Computed values

Crystal	Symmetry	System	Functional	Remark	Result	experiment
Co4GeAs	P-6m2	-	DFT (PBE)	-	density 9.136 g/cm³; mean distance to the nearest neighbour 2.371 Å; lattice constant a 3.985 Å; lattice constant c 5.066 Å; mean distance from the As site to its 11 nearest neighbours 2.523 Å	-
wurtzite ZnS	P63mc	-3.6% biaxial strain in the (11-20) plane	DFT (PBE)	without LO-TO splitting	highest zone-center phonon frequency 346 cm-1	unstrained ZnS (F-43m): highest zone-centre phonon 276.9 cm⁻¹ (inelastic neutron scattering at room temperature)
ScN	Fm-3m	on the lattice of TiN	DFT-LDA	-	Poisson's ratio (Hill average) 0.261; longitudinal speed of sound in a polycrystal 12.06 km/s; transverse speed of sound in a polycrystal 6.863 km/s; elastic Debye temperature 1089 K	unstrained ScN (Fm-3m): Debye temperature 721 K
YIn2GaN4	Pmm2	-	DFT (PBEsol)	doubtful	density of states within about 0.2 eV of the Fermi level 0.066 states/eV per atom	-
Fe	Im-3m	-	DFT-LDA	-	net magnetic moment 1.98 μB/atom	saturation moment per atom 2.22 μB (bulk)
NaLaTi2O6	Pmm2	at 2.5 GPa	MACE-MPA-0 (machine-learned potential)	-	volume 11.8 Å³/atom	-
In2PAs	P-4m2	+1.5% uniaxial strain along [001]	DFT-LDA	without LO-TO splitting	highest zone-center phonon frequency 302 cm-1	-
LiScF4	R-3m	-	GW (G₀W₀@PBE)	-	calculated band gap 10.37 eV	-